First-principles data

Crystal	Space group	System	Method	Remark	Result	lab value
ScInAlN3	I4mm	+2% uniaxial strain along [110]	PW91	-	calculated band gap 0.89 eV	-
chalcopyrite copper aluminum sulfide	-	+4.5% strain along [100], no Poisson relaxation	PBE	-	average electron effective mass 0.20 mₑ	unstrained CuAlS2 (I-42d): electron mass 0.12 m_e (single crystal, exciton reflectivity analysis)
rhombohedral ordered In0.5GaAl0.5Se3	R3	uniaxial strain ∥ [0001]: -2%	PBEsol	doubtful: the k-mesh, or the interpolation on it, may be too coarse	density of states within about 0.2 eV of the Fermi energy 0.012 states/eV per atom	-
PtS2	P-3m1	+1.6% uniaxial strain along [1-100], other dimensions held	PBE+D3(BJ)	-	lowest optical phonon frequency at Γ (imaginary shown as negative) 286.9 cm-1	-
monoclinic InAlO3	C2/m	in the unit cell of InGaO3	PBEsol	-	calculated minimum direct energy gap 1.803 eV	-
Rh2O3(II)-type indium(III) oxide	-	uniaxial strain ∥ [001]: -2.4%	PBEsol	-	lattice parameter a 8.056 Å; lattice constant b 5.560 Å; c 5.480 Å; density ρ 7.512 g/cm3; avg. NN distance rNN 2.135 Å; shortest bond length from In to its first coordination sphere 2.122 Å	In2O3 (Pbcn): a = 7.929, b = 5.482, c = 5.59 Å (powder, on the paper's own axes); unstrained In2O3 (D5_3, Ia-3): density 7.179 g/cm³
tetragonal InAl2PAs2	I-4m2	under 0.5 GPa pressure	PBEsol	-	average electron effective mass 0.11 mₑ	-
orthorhombic AgBF4 (silver(I) tetrafluoroborate)	Cmcm	-	PET-MAD-S 1.6 (machine-learned potential)	-	heat of formation -2.52 eV atom⁻¹	-
monoclinic YScO3 (yttrium scandate)	P2/m	-0.5% isotropic strain within the (001) plane	PBE	-	hole conductivity effective mass (directional harmonic mean) 0.910 mₑ; strain energy per atom 0.305 meV/atom; average in-plane stress (tensile positive) -0.607 GPa	-
monoclinic In6PAs4Sb	Pm	+2% isotropic strain within the (001) plane	PBE	-	strain energy per atom 7.296 meV/atom; average in-plane stress (tensile positive) 1.879 GPa	-
CdZn3Se4	Pmm2	+3.6% biaxial strain in the (100) plane, other dimensions held	SevenNet-0 (machine-learned potential)	-	strain energy per atom 23.22 meV/atom; average in-plane stress (tensile positive) 3.818 GPa	-
CuPt-ordered Ga0.5Al0.5As	-	uniaxial strain ∥ [0001]: -3%	PBEsol	-	lattice parameter a 4.049 Å; c 19.11 Å; density ρ 4.527 g/cm3; avg. NN distance rNN 2.429 Å; shortest bond length from Al to its first coordination sphere 2.424 Å; longest center-to-vertex distance in the Al coordination polyhedron 2.452 Å	-